Relaxed structures from a DFT study of Au on Nb's site in Nb2O5 (C2/c)

They can include metastable forms and reference structures, such as a clean host or a free molecule. Learned potentials proposed many of the starting structures, and made any amorphous part.

A periodic cell (AuNb19O50, charge -2), relaxed in r2SCAN with forces of up to 0.45 eV/Å left:
70
Lattice="6.3972 -7.3394 0.0298 -7.8231 -2.4465 5.3619 -4.9713 -7.3394 -5.4214" pbc="T T T"
Nb -0.666 -13.543 -4.079
Nb -3.562 -11.097 -4.067
O -5.623 -7.211 -4.061
Au -3.458 -6.153 -3.94
O -1.841 -15.038 -3.359
O -1.775 -10.137 -3.424
O 2.15 -11.934 -2.941
O -4.299 -9.532 -2.889
O -7.113 -10.025 -2.568
O -0.675 -12.528 -2.49
O -0.723 -7.596 -2.509
O -3.228 -6.949 -2.069
O -3.249 -11.906 -2.015
O 3.156 -9.411 -2.006
O -6.065 -12.648 -1.364
Nb -1.47 -11.051 -1.421
Nb 2.101 -10.956 -1.387
O 0.337 -10.239 -1.429
Nb -7.824 -8.489 -1.391
Nb -4.235 -8.526 -1.391
Nb 2.155 -6.061 -1.354
Nb -4.334 -13.558 -1.289
O -6.038 -7.807 -1.327
Nb -1.383 -6.018 -1.336
O 0.39 -5.315 -1.236
O -2.418 -14.28 -0.667
O -8.869 -11.879 -0.725
O -2.47 -9.414 -0.723
O 3.897 -6.964 -0.695
O -2.47 -4.534 -0.7
O -4.978 -15.007 -0.275
O -4.986 -10.053 -0.211
O 1.402 -7.636 -0.212
O -4.975 -5.149 -0.236
O 1.389 -2.719 -0.157
O -7.803 -14.422 0.14
O -7.827 -9.499 0.134
O -1.45 -2.201 0.14
O -1.359 -11.848 0.201
O -1.438 -7.07 0.172
O -10.336 -10.171 0.597
O -3.974 -2.806 0.632
O -3.948 -12.583 0.692
O -3.948 -7.667 0.651
O 2.391 -5.258 0.671
O -6.785 -11.754 1.29
Nb -8.593 -11.014 1.312
Nb -5.004 -11.043 1.318
Nb -2.144 -8.608 1.319
O -6.713 -6.836 1.304
Nb -8.514 -6.084 1.305
Nb -4.96 -6.12 1.314
O -0.404 -4.435 1.343
Nb -2.172 -3.69 1.333
O -0.37 -9.327 1.364
Nb 1.423 -8.568 1.351
O -3.215 -10.104 1.991
O -3.168 -5.232 2.008
O -9.224 -7.558 2.156
O -5.738 -9.501 2.472
O 0.653 -7.053 2.494
O -5.677 -4.608 2.518
O -2.151 -7.589 2.844
O -8.489 -5.023 2.822
O -4.657 -6.976 3.353
O -4.667 -2.092 3.371
Nb -2.85 -10.951 4.036
O -1.089 -10.176 4.044
Nb -2.851 -6.057 4.046
Nb -5.72 -3.586 4.054

A periodic cell (AuNb19O50, charge -2, atomic moments summing to 1.9 μB), relaxed in r2SCAN with forces of up to 0.16 eV/Å left:
70
Lattice="6.3972 -7.3394 0.0298 -7.8231 -2.4465 5.3619 -4.9713 -7.3394 -5.4214" pbc="T T T"
Nb -0.635 -13.524 -4.069
Nb -3.54 -11.096 -4.054
O -5.4 -7.006 -4.124
Au -3.496 -6.141 -3.928
O -1.737 -15.048 -3.4
O -1.74 -10.154 -3.411
O 2.06 -11.847 -2.893
O -4.258 -9.514 -2.899
O -7.093 -10.05 -2.553
O -0.667 -12.521 -2.51
O -0.729 -7.598 -2.513
O -3.223 -11.875 -2.031
O 3.161 -9.4 -1.994
O -3.232 -6.978 -1.912
O -6.052 -12.614 -1.407
Nb -1.482 -11.041 -1.388
O 0.315 -10.231 -1.353
Nb -7.818 -8.509 -1.388
Nb -4.248 -8.542 -1.362
O -6.033 -7.794 -1.358
Nb -4.339 -13.553 -1.308
Nb 2.089 -10.94 -1.337
Nb -1.42 -6.053 -1.323
Nb 2.154 -6.063 -1.345
O 0.37 -5.338 -1.323
O -8.829 -11.887 -0.76
O -2.42 -14.303 -0.691
O -2.446 -9.43 -0.69
O 3.94 -6.971 -0.688
O -2.456 -4.521 -0.701
O -5.014 -14.986 -0.389
O -4.971 -10.066 -0.19
O 1.431 -7.641 -0.223
O -4.975 -5.161 -0.203
O 1.423 -2.744 -0.165
O -7.804 -14.4 0.145
O -7.795 -9.496 0.142
O -1.407 -11.934 0.202
O -1.407 -7.059 0.198
O -1.426 -2.174 0.172
O -10.289 -10.242 0.567
O -3.957 -12.611 0.678
O -3.945 -7.695 0.696
O 2.44 -5.264 0.676
O -3.946 -2.795 0.68
O -6.773 -11.763 1.285
Nb -5.003 -11.076 1.335
Nb -8.6 -11.022 1.309
Nb -2.137 -8.631 1.333
O -6.746 -6.883 1.326
Nb -8.537 -6.147 1.309
Nb -4.974 -6.147 1.336
O -0.377 -4.432 1.322
Nb -2.159 -3.705 1.341
O -0.346 -9.323 1.364
Nb 1.435 -8.552 1.36
O -3.168 -10.149 1.995
O -9.462 -7.669 2.024
O -3.156 -5.255 1.99
O 0.733 -7.012 2.438
O -5.692 -9.508 2.483
O -5.662 -4.637 2.521
O -8.526 -5.148 2.845
O -2.13 -7.607 2.851
O -4.646 -6.985 3.362
O -4.651 -2.083 3.361
Nb -2.857 -10.969 4.037
O -1.078 -10.237 4.004
Nb -2.825 -6.062 4.034
Nb -5.693 -3.598 4.061

A periodic cell (AuNb19O50), relaxed in r2SCAN with forces of up to 0.18 eV/Å left:
70
Lattice="6.3972 -7.3394 0.0298 -7.8231 -2.4465 5.3619 -4.9713 -7.3394 -5.4214" pbc="T T T"
Nb -0.608 -13.526 -4.058
Nb -3.526 -11.103 -4.056
O -5.239 -6.905 -4.107
Au -3.445 -6.1 -3.876
O -1.694 -15.049 -3.419
O -1.75 -10.146 -3.377
O 2.117 -11.923 -2.905
O -4.271 -9.542 -2.881
O -7.088 -10.066 -2.559
O -0.678 -12.517 -2.532
O -0.718 -7.595 -2.501
O -3.237 -11.929 -1.988
O 3.156 -9.423 -1.988
O -3.237 -6.945 -2.039
O -6.05 -12.661 -1.376
Nb -1.481 -11.015 -1.384
O 0.334 -10.273 -1.36
Nb -4.265 -8.562 -1.359
Nb -7.821 -8.531 -1.385
O -6.028 -7.8 -1.382
Nb -4.314 -13.54 -1.28
Nb 2.116 -10.949 -1.316
Nb -1.372 -6.051 -1.31
Nb 2.184 -6.07 -1.328
O 0.391 -5.322 -1.324
O -2.411 -14.323 -0.685
O -8.862 -11.856 -0.697
O -2.444 -9.428 -0.701
O 3.97 -6.976 -0.668
O -2.45 -4.538 -0.712
O -4.992 -15.01 -0.235
O -4.982 -10.071 -0.202
O 1.435 -7.62 -0.189
O -4.981 -5.172 -0.203
O 1.431 -2.729 -0.141
O -7.8 -14.395 0.148
O -1.416 -11.943 0.207
O -7.798 -9.505 0.153
O -1.419 -7.067 0.188
O -1.415 -2.17 0.182
O -10.36 -10.131 0.641
O -3.945 -2.819 0.633
O -3.955 -12.608 0.7
O -3.933 -7.689 0.662
O 2.489 -5.265 0.708
O -6.777 -11.758 1.334
Nb -4.987 -11.065 1.335
Nb -8.575 -11.025 1.327
O -0.341 -9.315 1.348
O -6.741 -6.896 1.335
Nb -4.957 -6.152 1.335
Nb -8.502 -6.128 1.284
O -0.358 -4.458 1.326
Nb -2.131 -3.718 1.339
Nb -2.136 -8.622 1.356
Nb 1.445 -8.574 1.364
O -3.168 -10.155 1.991
O -9.519 -7.718 1.97
O -3.168 -5.246 2.001
O -5.669 -9.509 2.502
O 0.729 -7.077 2.519
O -5.683 -4.625 2.522
O -8.533 -5.187 2.849
O -2.134 -7.6 2.866
O -4.642 -6.977 3.37
O -4.635 -2.101 3.357
Nb -2.853 -10.984 4.034
O -1.082 -10.238 4.001
Nb -2.851 -6.047 4.049
Nb -5.7 -3.606 4.046

A periodic cell (AuNb19O50, charge +2), relaxed in r2SCAN with forces of up to 0.65 eV/Å left:
70
Lattice="6.3972 -7.3394 0.0298 -7.8231 -2.4465 5.3619 -4.9713 -7.3394 -5.4214" pbc="T T T"
O 1.259 -14.025 -4.65
Nb -0.865 -13.361 -4.081
Nb -3.57 -10.917 -4.079
Au -3.404 -6.203 -3.755
O -1.687 -15.002 -3.412
O -1.717 -10.139 -3.362
O -4.238 -9.411 -2.922
O 2.121 -12.02 -2.84
O -0.674 -12.516 -2.492
O -7.091 -10.05 -2.522
O -0.677 -7.606 -2.47
O -3.217 -11.808 -2.076
O 3.166 -9.445 -2.021
O -3.155 -6.97 -1.894
Nb -4.149 -13.281 -1.416
Nb -1.36 -10.894 -1.355
Nb -7.808 -8.533 -1.389
O -6.018 -7.753 -1.428
Nb 2.189 -6.102 -1.395
O -5.997 -12.784 -1.3
Nb 2.19 -10.994 -1.293
O 0.416 -10.23 -1.312
Nb -4.281 -8.558 -1.284
O 0.423 -5.308 -1.304
Nb -1.319 -6.067 -1.236
O -2.617 -14.414 -0.653
O -8.848 -11.813 -0.727
O -2.413 -9.416 -0.692
O 3.965 -6.963 -0.692
O -2.41 -4.527 -0.668
O -4.953 -10.121 -0.245
O 1.449 -7.592 -0.18
O -4.958 -5.18 -0.189
O 1.425 -2.686 -0.222
O -5.748 -15.584 -0.082
O -1.498 -11.99 0.132
O -7.916 -14.293 0.189
O -7.773 -9.474 0.158
O -1.394 -2.147 0.191
O -1.384 -7.062 0.276
O -4.033 -12.724 0.662
O -10.325 -10.156 0.657
O -3.924 -7.713 0.678
O 2.429 -5.228 0.748
O -3.921 -2.8 0.654
O -6.762 -11.773 1.311
Nb -4.982 -11.111 1.328
Nb -8.545 -11 1.341
O -0.33 -9.332 1.334
O -6.752 -6.899 1.286
Nb -8.523 -6.161 1.279
Nb -4.965 -6.162 1.347
Nb -2.13 -8.624 1.405
Nb 1.432 -8.581 1.352
O -0.334 -4.407 1.388
Nb -2.132 -3.699 1.355
O -3.185 -10.179 1.961
O -3.133 -5.246 2.007
O -9.509 -7.756 2.059
O -5.696 -9.518 2.437
O -5.65 -4.614 2.476
O 0.727 -7.083 2.572
O -8.564 -5.217 2.823
O -2.144 -7.638 2.932
O -4.627 -2.062 3.344
O -4.645 -6.973 3.368
O -1.087 -10.314 3.863
Nb -2.868 -10.995 4.02
Nb -2.859 -6.022 4.044
Nb -5.677 -3.581 3.983

A periodic cell (AuNb19O50, charge +4, atomic moments summing to 1.7 μB), relaxed in r2SCAN with forces of up to 0.71 eV/Å left:
70
Lattice="6.3972 -7.3394 0.0298 -7.8231 -2.4465 5.3619 -4.9713 -7.3394 -5.4214" pbc="T T T"
O 1.216 -14.111 -4.484
Nb -0.951 -13.372 -4.068
Nb -3.595 -10.856 -4.06
Au -3.423 -6.167 -3.703
O -1.699 -15.017 -3.374
O -1.712 -10.113 -3.37
O -4.237 -9.339 -2.959
O 2.096 -12.024 -2.849
O -0.694 -12.499 -2.503
O -7.096 -10.054 -2.505
O -0.655 -7.611 -2.461
O -3.217 -11.778 -2.097
O 3.193 -9.455 -2.015
O -3.158 -6.95 -1.887
Nb -4.128 -13.267 -1.435
Nb -7.828 -8.534 -1.399
O -6.043 -7.779 -1.39
Nb 2.205 -6.106 -1.424
O -5.995 -12.8 -1.293
Nb 2.202 -10.981 -1.253
Nb -1.35 -10.892 -1.348
O 0.432 -10.223 -1.32
Nb -4.305 -8.601 -1.25
O 0.448 -5.296 -1.314
Nb -1.286 -6.054 -1.233
O -2.618 -14.411 -0.669
O -8.848 -11.85 -0.716
O -2.423 -9.416 -0.707
O 3.974 -6.963 -0.685
O -2.395 -4.52 -0.659
O -4.976 -10.151 -0.265
O 1.468 -7.568 -0.171
O -4.949 -5.192 -0.214
O 1.44 -2.605 -0.205
O -6.06 -15.649 -0.02
O -1.494 -11.988 0.131
O -7.798 -14.349 0.174
O -7.929 -9.504 0.185
O -1.38 -2.13 0.205
O -1.371 -7.062 0.268
O -3.913 -7.727 0.641
O -4.018 -12.731 0.651
O -10.324 -10.077 0.676
O 2.454 -5.163 0.721
O -3.914 -2.795 0.652
Nb -4.915 -11.114 1.344
O -0.329 -9.359 1.308
Nb 1.408 -8.575 1.345
O -6.755 -6.923 1.264
Nb -4.971 -6.197 1.308
Nb -8.509 -6.146 1.28
Nb -2.127 -3.681 1.35
O -6.697 -11.831 1.353
Nb -8.421 -11.069 1.391
Nb -2.111 -8.621 1.386
O -0.322 -4.392 1.388
O -3.169 -10.18 1.958
O -3.136 -5.242 2.005
O -9.53 -7.735 2.075
O -5.691 -9.526 2.411
O -5.685 -4.625 2.385
O 0.721 -7.085 2.569
O -8.529 -5.2 2.826
O -2.134 -7.632 2.908
O -4.633 -6.97 3.34
O -4.644 -2.08 3.338
O -1.058 -10.274 3.899
Nb -5.668 -3.635 3.887
Nb -2.847 -10.989 4.028
Nb -2.843 -5.999 3.971

A periodic cell (AuNb19O50, charge -4), relaxed in r2SCAN with forces of up to 0.35 eV/Å left:
70
Lattice="6.3972 -7.3394 0.0298 -7.8231 -2.4465 5.3619 -4.9713 -7.3394 -5.4214" pbc="T T T"
Au -4.325 -6.398 -4.525
Nb -0.565 -13.518 -4.051
Nb -3.513 -11.097 -4.054
O -5.671 -7.444 -3.549
O -1.717 -10.157 -3.439
O -1.807 -15.01 -3.339
O 2.104 -11.727 -2.911
O -4.211 -9.552 -2.886
O -7.064 -10.002 -2.554
O -0.659 -12.499 -2.514
O -0.716 -7.617 -2.494
O -3.192 -11.855 -2.047
O 3.158 -9.351 -1.996
O -3.235 -6.974 -1.852
O -6.045 -12.589 -1.431
Nb -1.458 -10.997 -1.367
Nb 2.108 -10.954 -1.358
Nb -7.801 -8.464 -1.397
Nb -4.263 -8.489 -1.402
Nb -1.509 -6.061 -1.4
Nb -4.314 -13.494 -1.334
O 0.316 -10.204 -1.347
Nb 2.134 -6.045 -1.313
O 0.365 -5.378 -1.304
O -6.053 -7.787 -1.1
O -8.801 -11.879 -0.808
O -2.382 -14.245 -0.709
O -2.466 -9.399 -0.704
O -2.449 -4.489 -0.688
O 4.004 -6.958 -0.646
O -4.902 -14.904 -0.387
O -4.961 -10.046 -0.208
O 1.475 -7.654 -0.231
O -4.971 -5.158 -0.211
O 1.437 -2.772 -0.187
O -7.819 -14.356 0.145
O -7.844 -9.474 0.132
O -1.408 -2.175 0.143
O -1.385 -11.899 0.198
O -1.404 -7.029 0.185
O -10.272 -10.291 0.533
O -3.944 -12.549 0.669
O -3.942 -7.684 0.716
O 2.458 -5.289 0.697
O -3.925 -2.762 0.742
O -6.777 -11.718 1.241
Nb -8.632 -10.983 1.291
Nb -5.017 -11.032 1.323
O -0.343 -9.306 1.349
Nb -2.125 -8.587 1.309
Nb -8.603 -6.188 1.305
Nb -4.998 -6.142 1.335
O -0.363 -4.404 1.332
Nb -2.152 -3.684 1.344
Nb 1.446 -8.527 1.38
O -6.762 -6.849 1.365
O -3.164 -10.108 1.978
O -3.133 -5.244 1.973
O -9.431 -7.655 2.057
O 0.693 -6.973 2.414
O -5.681 -9.48 2.494
O -5.623 -4.633 2.513
O -8.537 -5.136 2.82
O -2.113 -7.606 2.863
O -4.642 -6.98 3.364
O -4.676 -2.064 3.375
O -1.078 -10.274 3.931
Nb -2.883 -10.985 3.993
Nb -2.817 -6.053 4.017
Nb -5.676 -3.591 4.068

A periodic cell (AuNb19O50, charge -3, atomic moments summing to 1 μB), relaxed in r2SCAN with forces of up to 0.44 eV/Å left:
70
Lattice="6.3972 -7.3394 0.0298 -7.8231 -2.4465 5.3619 -4.9713 -7.3394 -5.4214" pbc="T T T"
Nb -0.665 -13.525 -4.086
Nb -3.56 -11.093 -4.057
O -5.617 -7.198 -4.104
Au -3.521 -6.165 -3.981
O -1.822 -15.033 -3.363
O -1.748 -10.147 -3.438
O 2.091 -11.838 -2.927
O -4.267 -9.51 -2.902
O -7.104 -10.022 -2.563
O -0.656 -12.53 -2.488
O -0.732 -7.598 -2.512
O -3.225 -11.864 -2.05
O 3.158 -9.386 -2.005
O -3.236 -6.963 -1.954
O -6.063 -12.6 -1.399
Nb -1.467 -11.048 -1.417
Nb 2.09 -10.942 -1.374
O 0.32 -10.212 -1.399
Nb -7.823 -8.483 -1.398
Nb -4.235 -8.519 -1.378
Nb 2.14 -6.053 -1.358
Nb -4.35 -13.556 -1.307
O -6.04 -7.792 -1.334
Nb -1.427 -6.037 -1.342
O 0.368 -5.333 -1.266
O -8.835 -11.893 -0.773
O -2.428 -14.276 -0.681
O -2.457 -9.415 -0.707
O 3.901 -6.958 -0.707
O -2.47 -4.52 -0.697
O -5.026 -14.983 -0.409
O -4.976 -10.05 -0.197
O 1.414 -7.642 -0.23
O -4.975 -5.143 -0.222
O 1.404 -2.734 -0.17
O -7.798 -14.411 0.14
O -7.815 -9.486 0.13
O -1.444 -2.198 0.139
O -1.37 -11.869 0.197
O -1.417 -7.058 0.189
O -10.29 -10.248 0.554
O -3.958 -12.59 0.671
O -3.951 -7.673 0.68
O 2.397 -5.259 0.662
O -3.961 -2.782 0.677
O -6.78 -11.752 1.265
Nb -5.012 -11.054 1.327
Nb -8.609 -11.009 1.299
Nb -2.14 -8.617 1.309
O -6.731 -6.847 1.306
Nb -8.539 -6.105 1.303
Nb -4.975 -6.123 1.325
O -0.4 -4.418 1.332
Nb -2.18 -3.685 1.333
O -0.362 -9.327 1.373
Nb 1.421 -8.541 1.357
O -3.197 -10.111 1.991
O -3.158 -5.241 1.993
O -9.288 -7.578 2.13
O 0.683 -6.996 2.43
O -5.733 -9.495 2.466
O -5.665 -4.621 2.517
O -2.145 -7.595 2.838
O -8.509 -5.046 2.82
O -4.657 -6.977 3.353
O -4.669 -2.079 3.37
Nb -2.854 -10.945 4.035
O -1.083 -10.197 4.026
Nb -2.824 -6.063 4.03
Nb -5.704 -3.589 4.065

A periodic cell (AuNb19O50, charge -1, atomic moments summing to 1 μB), relaxed in r2SCAN with forces of up to 0.23 eV/Å left:
70
Lattice="6.3972 -7.3394 0.0298 -7.8231 -2.4465 5.3619 -4.9713 -7.3394 -5.4214" pbc="T T T"
Nb -0.612 -13.528 -4.055
Nb -3.528 -11.113 -4.051
O -5.276 -6.919 -4.108
Au -3.47 -6.099 -3.887
O -1.7 -15.046 -3.406
O -1.746 -10.167 -3.384
O 2.027 -11.782 -2.889
O -4.265 -9.534 -2.886
O -0.672 -12.518 -2.517
O -7.078 -10.069 -2.544
O -0.737 -7.593 -2.516
O -3.239 -11.921 -1.992
O 3.166 -9.388 -1.98
O -3.267 -6.929 -2.027
O -6.037 -12.653 -1.382
Nb -1.473 -11.027 -1.381
Nb -4.26 -8.557 -1.359
Nb -7.817 -8.534 -1.379
O -6.028 -7.799 -1.376
Nb -4.314 -13.547 -1.273
Nb 2.098 -10.916 -1.305
O 0.305 -10.224 -1.321
Nb 2.173 -6.071 -1.331
Nb -1.401 -6.044 -1.328
O 0.376 -5.334 -1.331
O -2.403 -14.32 -0.68
O -8.82 -11.897 -0.746
O -2.444 -9.426 -0.707
O 3.967 -6.974 -0.668
O -2.459 -4.522 -0.709
O -4.985 -15.005 -0.251
O -4.972 -10.063 -0.191
O 1.439 -7.627 -0.193
O -4.982 -5.153 -0.197
O 1.431 -2.764 -0.154
O -7.796 -14.409 0.151
O -1.412 -11.946 0.213
O -7.782 -9.505 0.156
O -1.42 -7.064 0.17
O -1.409 -2.17 0.184
O -10.281 -10.256 0.574
O -3.948 -12.605 0.7
O -3.932 -7.684 0.662
O 2.475 -5.275 0.704
O -3.933 -2.793 0.7
O -6.764 -11.768 1.296
Nb -4.997 -11.074 1.34
Nb -8.592 -11.039 1.319
Nb -2.136 -8.631 1.337
O -6.741 -6.9 1.334
Nb -8.509 -6.137 1.296
Nb -4.962 -6.143 1.336
O -0.362 -4.456 1.328
Nb -2.139 -3.716 1.348
O -0.342 -9.319 1.356
Nb 1.443 -8.564 1.375
O -3.157 -10.15 1.994
O -9.532 -7.693 1.975
O -3.148 -5.262 1.989
O -5.68 -9.511 2.499
O 0.731 -7.061 2.509
O -5.658 -4.648 2.525
O -2.117 -7.611 2.85
O -8.526 -5.179 2.854
O -4.634 -6.997 3.365
O -4.637 -2.097 3.372
Nb -2.85 -10.979 4.04
O -1.066 -10.247 4.007
Nb -2.828 -6.072 4.041
Nb -5.686 -3.615 4.063

A periodic cell (AuNb19O50, charge +1, atomic moments summing to 0.8 μB), relaxed in r2SCAN with forces of up to 0.45 eV/Å left:
70
Lattice="6.3972 -7.3394 0.0298 -7.8231 -2.4465 5.3619 -4.9713 -7.3394 -5.4214" pbc="T T T"
Nb -3.518 -11.065 -4.097
O -5.254 -6.93 -4.074
Nb -0.624 -13.531 -4.038
Au -3.457 -6.135 -3.842
O -1.713 -15.039 -3.395
O -1.744 -10.144 -3.376
O 2.12 -11.933 -2.9
O -4.267 -9.524 -2.897
O -0.688 -12.494 -2.523
O -7.097 -10.071 -2.537
O -0.722 -7.596 -2.5
O -3.226 -11.868 -2.031
O 3.166 -9.429 -1.992
O -3.242 -6.936 -2.029
Nb -4.218 -13.358 -1.373
Nb -1.398 -10.948 -1.384
Nb -4.28 -8.57 -1.36
Nb -7.817 -8.549 -1.39
O -6.047 -7.791 -1.378
O -6.03 -12.716 -1.343
Nb 2.158 -10.961 -1.307
O 0.377 -10.23 -1.333
Nb -1.356 -6.055 -1.308
Nb 2.186 -6.076 -1.325
O 0.397 -5.317 -1.319
O -2.542 -14.38 -0.664
O -8.861 -11.874 -0.696
O -2.446 -9.419 -0.719
O 3.967 -6.979 -0.654
O -2.44 -4.534 -0.7
O -5.029 -15.113 -0.24
O -4.983 -10.08 -0.213
O 1.432 -7.596 -0.161
O -4.977 -5.171 -0.206
O 1.418 -2.723 -0.187
O -7.738 -14.428 0.158
O -1.45 -11.97 0.154
O -7.804 -9.51 0.153
O -1.417 -7.065 0.192
O -1.412 -2.173 0.187
O -10.368 -10.15 0.64
O -3.938 -2.813 0.644
O -3.985 -12.632 0.682
O -3.934 -7.693 0.654
O 2.509 -5.237 0.706
O -6.774 -11.758 1.336
Nb -4.989 -11.063 1.339
Nb -8.565 -11.021 1.323
O -0.348 -9.321 1.338
O -6.75 -6.887 1.314
Nb -4.958 -6.153 1.331
Nb -8.511 -6.127 1.285
Nb -2.122 -3.726 1.348
Nb -2.145 -8.618 1.359
Nb 1.435 -8.593 1.364
O -0.345 -4.45 1.353
O -3.175 -10.157 1.986
O -9.529 -7.723 1.974
O -3.155 -5.251 2.005
O -5.677 -9.515 2.507
O -5.679 -4.626 2.503
O 0.713 -7.083 2.559
O -8.538 -5.182 2.841
O -2.131 -7.607 2.873
O -4.635 -6.98 3.373
O -4.647 -2.095 3.355
Nb -2.855 -10.982 4.043
O -1.083 -10.239 3.99
Nb -5.707 -3.607 4.023
Nb -2.863 -6.072 4.063

A periodic cell (AuNb19O50, charge +3, atomic moments summing to 0.9 μB), relaxed in r2SCAN with forces of up to 0.70 eV/Å left:
70
Lattice="6.3972 -7.3394 0.0298 -7.8231 -2.4465 5.3619 -4.9713 -7.3394 -5.4214" pbc="T T T"
O 1.226 -14.133 -4.493
Nb -0.937 -13.377 -4.062
Nb -3.587 -10.857 -4.063
Au -3.408 -6.205 -3.725
O -1.694 -15.015 -3.397
O -1.71 -10.128 -3.362
O -4.242 -9.363 -2.944
O 2.108 -12.023 -2.838
O -0.685 -12.511 -2.493
O -7.082 -10.053 -2.52
O -0.664 -7.595 -2.461
O -3.214 -11.791 -2.09
O 3.173 -9.443 -2.027
O -3.147 -6.955 -1.903
Nb -4.119 -13.275 -1.43
Nb -1.351 -10.882 -1.361
Nb -7.809 -8.546 -1.387
O -6.022 -7.753 -1.418
Nb 2.202 -6.107 -1.41
O -5.988 -12.803 -1.292
Nb 2.193 -10.993 -1.283
O 0.425 -10.22 -1.313
Nb -4.31 -8.585 -1.253
O 0.443 -5.299 -1.314
Nb -1.294 -6.05 -1.234
O -2.614 -14.413 -0.659
O -8.841 -11.854 -0.721
O -2.415 -9.407 -0.706
O 3.975 -6.964 -0.69
O -2.404 -4.517 -0.666
O -4.957 -10.14 -0.263
O 1.466 -7.572 -0.166
O -4.957 -5.175 -0.188
O 1.42 -2.684 -0.238
O -6.036 -15.673 -0.026
O -1.504 -11.987 0.125
O -7.787 -14.354 0.178
O -7.773 -9.484 0.161
O -1.386 -2.137 0.185
O -1.376 -7.056 0.266
O -4.036 -12.73 0.656
O -10.32 -10.139 0.656
O -3.92 -7.705 0.65
O 2.461 -5.176 0.729
O -3.914 -2.796 0.654
O -6.759 -11.776 1.318
Nb -4.981 -11.126 1.335
O -0.335 -9.349 1.313
Nb 1.416 -8.591 1.349
O -6.754 -6.9 1.283
Nb -4.974 -6.161 1.344
Nb -8.519 -6.146 1.269
Nb -2.121 -3.686 1.344
Nb -8.538 -10.985 1.352
Nb -2.129 -8.626 1.385
O -0.324 -4.397 1.391
O -3.184 -10.174 1.952
O -3.124 -5.244 2.013
O -9.525 -7.747 2.054
O -5.692 -9.518 2.421
O -5.653 -4.612 2.463
O 0.726 -7.091 2.573
O -8.546 -5.201 2.817
O -2.132 -7.632 2.907
O -4.626 -2.072 3.343
O -4.625 -6.976 3.359
O -1.071 -10.279 3.892
Nb -2.864 -10.992 4.009
Nb -2.836 -6.004 3.987
Nb -5.673 -3.595 3.979

A periodic cell (AuNb19O50, charge +3, atomic moments summing to 2.7 μB), relaxed in r2SCAN with forces of up to 0.31 eV/Å left:
70
Lattice="6.3972 -7.3394 0.0298 -7.8231 -2.4465 5.3619 -4.9713 -7.3394 -5.4214" pbc="T T T"
O 1.28 -14.016 -4.504
Nb -0.958 -13.354 -4.074
Nb -3.606 -10.871 -4.058
Au -3.317 -6.09 -3.815
O -1.698 -15.018 -3.369
O -1.717 -10.12 -3.38
O -4.238 -9.354 -2.958
O 2.175 -11.964 -2.897
O -0.685 -12.51 -2.498
O -7.101 -10.067 -2.493
O -0.691 -7.625 -2.461
O -3.22 -11.782 -2.09
O 3.202 -9.445 -1.99
O -3.185 -6.976 -1.764
Nb -4.132 -13.27 -1.421
Nb -1.347 -10.887 -1.355
Nb -7.823 -8.529 -1.397
O -6.048 -7.784 -1.379
Nb 2.181 -6.105 -1.413
O -5.992 -12.826 -1.273
Nb 2.207 -11.001 -1.296
O 0.432 -10.231 -1.323
Nb -4.266 -8.529 -1.29
O 0.426 -5.318 -1.307
Nb -1.321 -6.082 -1.233
O -2.604 -14.404 -0.664
O -8.845 -11.821 -0.725
O -2.422 -9.429 -0.692
O 3.97 -6.963 -0.674
O -2.394 -4.519 -0.66
O -6.259 -15.786 -0.258
O -4.959 -10.133 -0.253
O 1.461 -7.587 -0.176
O -4.928 -5.207 -0.23
O 1.453 -2.622 -0.202
O -1.47 -11.982 0.126
O -7.907 -14.3 0.193
O -7.935 -9.496 0.186
O -1.379 -2.124 0.229
O -1.358 -7.061 0.296
O -10.289 -10.032 0.617
O -3.991 -12.711 0.656
O -3.924 -7.755 0.698
O -3.914 -2.798 0.657
O 2.395 -5.21 0.753
Nb -4.9 -11.084 1.317
O -0.327 -9.362 1.321
Nb 1.417 -8.584 1.347
O -6.73 -6.917 1.275
Nb -4.945 -6.196 1.309
Nb -8.48 -6.13 1.296
O -6.698 -11.817 1.366
Nb -8.424 -11.071 1.373
Nb -2.11 -8.62 1.388
O -0.34 -4.393 1.388
Nb -2.148 -3.69 1.362
O -3.167 -10.185 1.97
O -3.146 -5.245 2.011
O -9.45 -7.708 2.079
O -5.699 -9.526 2.425
O -5.688 -4.623 2.374
O 0.724 -7.096 2.585
O -8.507 -5.192 2.844
O -2.15 -7.626 2.906
O -4.644 -2.083 3.331
O -4.65 -6.967 3.361
O -1.058 -10.315 3.896
Nb -5.652 -3.647 3.888
Nb -2.875 -11.009 4.044
Nb -2.863 -6.024 4.026
